Simulation summary

ZnS2 (Pa-3) by PBE -> average volume per atom 18.0 Å³/atom
Ba2EuSbO6 (Fm-3m) by HSEsol -> m_spin(Eu) 5.85 μ_B
MgCr2O4 (Cmcm) by PBE+U -> E_f -2.47 eV/atom; vs experiment: MgCr2O4 (picrochromite, Fd-3m): formation enthalpy -1783.6 kJ/mol (298.15 K)
V6O13 (C2/m) by optB88-vdW -> length of lattice vector a 11.923 Å, unit cell dimension b 3.675 Å, c-axis lattice parameter 10.166 Å, β 100.73 degrees; vs experiment: a = 11.922, b = 3.68, c = 10.138 Å (on the paper's own axes)
Ta5Ge3 (I4/mcm, tetragonal) by PET-OMat (a learned potential that was trained on PBE), at its own relaxed structure and not DFT's -> E_f -0.35 eV/atom
rock-salt AgF (Fm-3m) by PET-MAD (a learned potential that was trained on r2SCAN), at its own relaxed structure and not DFT's -> average volume per atom 14.9 Å³/atom; vs experiment: volume 14.89 Å³/atom (diffraction)
skutterudite CoAs3 (Im-3) by optB88-vdW -> C33 240 GPa, C44 76.1 GPa, C66 76.1 GPa
Cs3As (P63cm) by optB86b-vdW -> E_f -0.38 eV/atom
L12 FePd3 by HSE06 -> magnetization M 1.16 Bohr magnetons per atom; vs experiment: saturation moment per atom 1.1 μB (Cu3Au type, polycrystal, atomically ordered, extrapolated to 0 K, magnetisation)
antifluorite Na2S (Fm-3m, cubic) by revPBE+D3 -> length of lattice vector a 6.419 Å; vs experiment: a = 6.53 Å (fluorite, X-ray diffraction)
rock-salt HfN (Fm-3m) by PBEsol -> effective isotropic shear modulus μ 165 GPa, isotropic Young's modulus 416 GPa, isotropic Poisson's ratio 0.258, C11 633 GPa, C12 113 GPa, C13 113 GPa; vs experiment: shear modulus 202 GPa (cubic), Young's modulus 420 GPa (ceramic, 298 K, 5% porosity), Poisson's ratio 0.25 (cubic), C11 679 GPa (295 K, neutron scattering), C12 119 GPa (rock salt)
Ba5(BO3)3F (Pnma) by HSE06+D3 -> computed energy gap 5.85 eV; vs experiment: optical gap 5.3 eV (orthorhombic, Sr5(BO3)3F type, single crystal, 300 K, optical absorption)
BaNiF4 (Cmc2_1, orthorhombic) by PBE -> m_spin(Ni) 1.59 μ_B; vs experiment: ordered moment 2 μB (for Ni, approximate; moments along b axis)
spinel ZnCr2Se4 by vdW-DF3-opt2 -> m_spin(Cr) 2.80 μ_B; vs experiment: ordered moment 3 μB (for Cr, 4.2 K)
Heusler Ru2TiSn (Fm-3m) by LAK -> E_f -0.63 eV/atom
wurtzite ZnO (P63mc) by optB86b-vdW -> bulk modulus B0 138 GPa; vs experiment: bulk modulus 143 GPa (hexagonal, polycrystal, 293 K)